Calculated properties

crystal & space group & system & method & remark & highest phonon wavenumber at q = 0 (without LO–TO splitting) [cm-1] & experimental value \\
\hline
gallium aluminum phosphide (GaAl2P3) & I-4m2 & +1% biaxial strain in the (100) plane & GGA-PBEsol & without LO-TO splitting & 443 & - \\
titanium monosilicide & Cmmm & -3% uniaxial strain along [001], other dimensions held & GGA-PBEsol & without LO-TO splitting & 397 & - \\
dhcp palladium & - & - & GGA-PBE & without LO-TO splitting & 212 & - \\
InHgAsS3 & Cc & - & PET-MAD-S 1.6 (machine-learned potential) & without LO-TO splitting & 356 & - \\
titanium bismuth iron oxide (TiBiFe2O6) & R3 & - & PET-OMat-S (machine-learned potential) & without LO-TO splitting & 610 & - \\
2H-tungsten(IV) selenide & - & at 3 GPa & optB88-vdW & without LO-TO splitting & 297 & WSe2 (P63/mmc) at ambient pressure: highest zone-centre phonon 310 cm⁻¹ (resonant Raman scattering) \\
rock-salt aluminium nitride & - & at 3 GPa & PW91 & without LO-TO splitting & 454 & AlN (F-43m): highest zone-centre phonon 646 cm⁻¹ (film, infrared spectroscopic ellipsometry) \\
Pb2SSe & R-3m & +1.5% biaxial strain in the (0001) plane & PET-MAD-S 1.6 (machine-learned potential) & without LO-TO splitting & 186 & - \\
BaMnPBi & I4/mmm & - & MACE-MPA-0 (machine-learned potential) & not the ground state; without LO-TO splitting & 259 & - \\
α-quartz GeO2 & P3221 & - & GGA-PBEsol & without LO-TO splitting & 903 & highest zone-centre phonon 960 cm⁻¹ (Raman) \\
niobium(IV) selenide & - & 2D form & r²SCAN & without LO-TO splitting & 293 & - \\
TiPd3 intermetallic & Pm-3m & on the lattice of TiRh3 & GGA-PBEsol & without LO-TO splitting & 247 & - \\
ordered Zr0.5Ti0.5O2 & C2/m & +0.75% biaxial strain in the (010) plane & PET-OMat-S (machine-learned potential) & without LO-TO splitting & 816 & unstrained Zr0.5Ti0.5O2 (alloy, Pbcn): highest zone-centre phonon 799 cm⁻¹ (Raman spectroscopy) \\
H12CuGeN2O6 & P-1 & - & SevenNet-0+D3(BJ) (machine-learned potential) & doubtful: it relaxed to a cell whose proportions differ from the given one's by over 8%; without LO-TO splitting & 3438 & - \\
platinum monosilicide & P2_13 & - & PET-OMAD-S (machine-learned potential) & without LO-TO splitting & 319 & - \\
lithium iron nitride (LiFeN) & P6_3mc & - & vdW-DF-C09 & without LO-TO splitting & 728 & - \\
rhombohedral BiFeO3 & R3c & at 5 GPa & SevenNet-l3i5 (machine-learned potential) & without LO-TO splitting & 508 & BiFeO3 (rhombohedral R3c) at ambient pressure: highest zone-centre phonon 525 cm⁻¹ (bulk sample, E mode, Raman spectroscopy) \\
PtAu & P4/mmm & +0.5% biaxial strain in the (110) plane & GGA-PBEsol & without LO-TO splitting & 176 & - \\
platinum silicide (Pt2Si3) & P6_3/mmc & +1.6% biaxial strain in the (0001) plane & GGA-PBE & without LO-TO splitting & 322 & - \\
GaAlNP & P3m1 & - & PET-OMat-S (machine-learned potential) & without LO-TO splitting & 647 & - \\
RbLi2CaSe4 & I4mm & - & PET-OMat-S (machine-learned potential) & without LO-TO splitting & 435 & - \\
CuAl intermetallic & Pm-3m & on the lattice of NiAl & GGA-PBEsol & without LO-TO splitting & 308 & - \\
LaPd2Ge2 & I4/mmm & at 6 GPa & PET-MAD-S 1.6 (machine-learned potential) & without LO-TO splitting & 241 & - \\
AgAuSn & I4/mmm & - & GGA-PBEsol & without LO-TO splitting & 149 & - \\